Within PET-OMAD-S (machine-learned potential), MgAg (R-3m, No. 166) is found to have an average volume per atom of 17.7 Å3/atom. Measurements on MgAg (Pm-3m) find a volume of 17.64 Å³/atom (diffraction).

GaBP2 (P-4m2) was studied in GGA-PBEsol, where its single-crystal elastic constant C33 equals 228.1 GPa, its single-crystal elastic constant C44 equals 100.8 GPa, its Voigt-Reuss-Hill Poisson ratio ν_VRH equals 0.210, its calculated Vickers hardness (empirical relation) equals 12.68 GPa, its longitudinal sound speed in the polycrystalline material equals 7.736 km s⁻¹ and its v_t (polycrystal) equals 4.686 km s⁻¹.

Within LDA, ZrTaC2 (P4/mmm) is found to have an average volume per atom of 11.5 Å3/atom.

LiIrGa2 (Fm-3m, No. 225) (at 9 GPa) was studied in GGA-PBEsol (remark: without LO-TO splitting), where its highest-frequency Γ mode without LO–TO splitting equals 417 cm-1.

ZrWSi (P3m1) was studied in GGA-PBEsol, where its DOS near E_F (about ±0.2 eV) equals 0.544 states/eV per atom, its mean Fermi velocity ⟨v_F⟩ equals 4.044 10⁵ m/s, its Hill shear modulus equals 36.20 GPa, its aggregate Young's modulus Y (VRH) equals 100.9 GPa, its single-crystal elastic constant C11 equals 206.8 GPa and its single-crystal elastic constant C12 equals 106.0 GPa.

Within GGA-PBEsol, ZnO (+1% uniaxial strain along [0001]) (remark: without LO-TO splitting) is found to have a highest-frequency Γ mode without LO–TO splitting of 531 cm-1. When ZnO (P63mc) is measured, the highest zone-centre phonon is 552 cm⁻¹ (the silent B1 mode, at 10 K, by inelastic neutron scattering, on a single crystal).

Within WC, K2Li2TeS (Imma) is found to have a formation energy of -1.23 eV/atom.

SrNa (Pm-3m, No. 221) was studied in GGA-PBEsol, where its formation energy equals 0.03 eV/atom.

Within HSE06@PBE, InAl2N3 (P3m1, No. 156) is found to have a calculated minimum vertical band gap of 2.306 eV.

Within WC, AgAuSn2 (P-3m1, No. 164) is found to have a DOS near E_F (about ±0.2 eV) of 0.354 states/eV per atom and a mean Fermi velocity ⟨v_F⟩ of 10.50 10⁵ m/s.

Within GGA-PBE, GaAl2PAs2 (I-4m2, No. 119) is found to have a calculated electronic band gap of 1.27 eV.

Within r²SCAN, RuCuNb2 (P4/mmm) is found to have a DOS near E_F (about ±0.2 eV) of 0.749 states/eV per atom, a mean Fermi velocity ⟨v_F⟩ of 3.229 10⁵ m/s, a Hill shear modulus of 48.28 GPa, an aggregate Young's modulus Y (VRH) of 134.3 GPa, a single-crystal elastic constant C11 of 264.1 GPa and a single-crystal elastic constant C12 of 172.4 GPa.

Within GFN1-xTB (tight binding), beta-Sn (I41/amd, No. 141) (at 4.5 GPa) is found to have an average volume per atom of 21.4 Å3/atom. In the lab, Sn (I41/amd) at ambient pressure shows a volume of 27.06 Å³/atom (298 K, diffraction).

W was studied in r²SCAN, where its average volume per atom equals 15.9 Å3/atom. Measurements on it find a volume of 15.85 Å³/atom (diffraction).

Within r²SCAN, B3N2P (I-4m2, No. 119) is found to have a formation energy of -0.59 eV/atom.

rhombohedral Al4C3 (R-3m, No. 166) (at 5 GPa) was studied in GGA-PBEsol, where its harmonic average of the effective mass of holes over crystal directions equals 0.759 m0, its Hill shear modulus equals 119.1 GPa, its aggregate Young's modulus Y (VRH) equals 294.1 GPa, its single-crystal elastic constant C11 equals 357.8 GPa and its single-crystal elastic constant C12 equals 139.7 GPa.